Simulation summary

Crystal	Symmetry	Case	Functional	Remark	Result	experimental value
Lu3ScO6	R-3	-	DFT (PBEsol)	-	ΔHf -3.6 eV atom⁻¹	-
monoclinic Mg2PdAu3Zn10	Cm	-	N12	doubtful: it includes the strain energy of another functional's geometry	ΔHf -0.2 eV atom⁻¹	-
cubic NiPt3Si8	Pm-3m	(110) in-plane biaxial strain of +2.4%	WC	-	DOS near EF (about ±0.4 eV) 0.353 states/eV per atom	-
rhombohedral NbVRu3Si2	R3m	(0001) in-plane biaxial strain of +1%	SevenNet-0 (machine-learned potential)	-	mean atomic volume 15 Å^3/atom	-
hexagonal MoGe2 (molybdenum digermanide)	P6222	(0001) in-plane biaxial strain of +0.75%	DFT (r2SCAN)	-	mean atomic volume 15 Å^3/atom	unstrained MoGe2 (Pnma): volume = 15.65 Å³/atom (diffraction)
tetragonal TiTaRu2Ga4	P4mm	-	PET-OMat-S (machine-learned potential)	-	GH 37.35 GPa; E_VRH 101.0 GPa; elastic stiffness constant C11 168.0 GPa; elastic stiffness constant C12 88.08 GPa; elastic stiffness constant C13 90.00 GPa; elastic stiffness constant C33 152.6 GPa	-
Mn6PtAl	Pm-3	-	r²SCAN+SOC	-	DOS near EF (about ±0.2 eV) 0.585 states/eV per atom; largest atomic spin magnetic moment 3.753 μB; largest single-atom μ_orb (magnitude) 0.050 μB	-
tetragonal SnInO4	I-4m2	(110) in-plane biaxial strain of -1.2%	DFT (PBEsol)	-	mean atomic volume 14 Å^3/atom	-
tetragonal HfMn2Cu3	P4/mmm	using the HfMn2Zn3 cell parameters	DFT (PBEsol)	-	magnetic moment 0.0 μ_B/atom	-
BaSrNb4O12	P2/m	-	BEEF-vdW	-	conduction-band effective mass 0.86 mₑ	-
orthorhombic GeSc2S4	Cmme	-	DFT (PBEsol)	doubtful: it relaxed to a cell whose proportions differ from the given one's by over 8%	mean atomic volume 20 Å^3/atom	-
tetragonal URuSn5	P4/mmm	-	HSEsol	-	magnetic moment 0.3 μ_B/atom	-
hexagonal UPt4B	P6/mmm	(11-20) in-plane biaxial strain of +1%	DFT (r2SCAN)	doubtful: the cells may be in different spin or electronic states, so their differences needn't come from the stated change	DOS near EF (about ±0.4 eV) 0.623 states/eV per atom; spin polarisation of the electronic states near the Fermi level 51.79 %; largest atomic spin magnetic moment 2.517 μB; strain energy per atom -12.11 meV/atom	-
tetragonal RuO2 (ruthenium dioxide)	P42/mnm	(001) in-plane biaxial strain of -1%	DFT (PBEsol)	-	mean atomic volume 10 Å^3/atom	unstrained RuO2 (P42/mnm): volume = 10.45 Å³/atom (diffraction)
MgRhCo2C	P4/mmm	-	DFT (r2SCAN)	-	magnetic moment 0.4 μ_B/atom	-
monoclinic Pb2CdSn3S6	C2/m	-	DFT (PBEsol)	-	onset energy of strong light absorption (abs. coeff. 10/μm) 1.264 eV; reflectance (589 nm) 51.12 %; refractive index at 589 nm 4.841; optical constant k at λ = 589 nm 2.344; refractive index at 193 nm 1.085; optical constant k at λ = 193 nm 1.677	-
orthorhombic MnPt4Li3	Pmmm	-	MACE-MPA-0 (machine-learned potential)	without LO-TO splitting	highest Γ-point phonon frequency 395 cm⁻¹	-
orthorhombic NaCa2BiO5	Immm	-	DFT (r2SCAN)	-	ΔHf -2.1 eV atom⁻¹	-
triclinic Hf2ZrSnS8	P1	under 0.5 GPa pressure	HSE06+D3(BJ)	-	theoretical band gap 1.4 eV	-
orthorhombic BaCa3S4	Cmmm	P2/m-ordered	hybrid DFT (HSE06)	-	mean atomic volume 26 Å^3/atom	-
rhombohedral SnPAs2	R3m	-	rVV10	-	lowest zone-centre optic mode frequency (negative when imaginary) 37.88 cm⁻¹	-
triclinic BaCaZnSe3	P1	ordered P1 structure with 61% unlike-atom pairs	DFT (r2SCAN)	-	relative energy E_rel (reference: Cmcm ordering) 46.36 meV/atom	-
C15 Au2Pb	-	(001) in-plane biaxial strain of -1.5%	DFT (r2SCAN)	-	lowest zone-centre optic mode frequency (negative when imaginary) -27.02 cm⁻¹	-
IrCu2Ni	I4/mmm	-	PBEsol+DMFT	-	largest screened d-shell local moment in the paramagnetic phase 0.302 μB; largest instantaneous d-shell moment m_inst 1.033 μB; quasi-particle mass in units of the bare band mass 1.374	-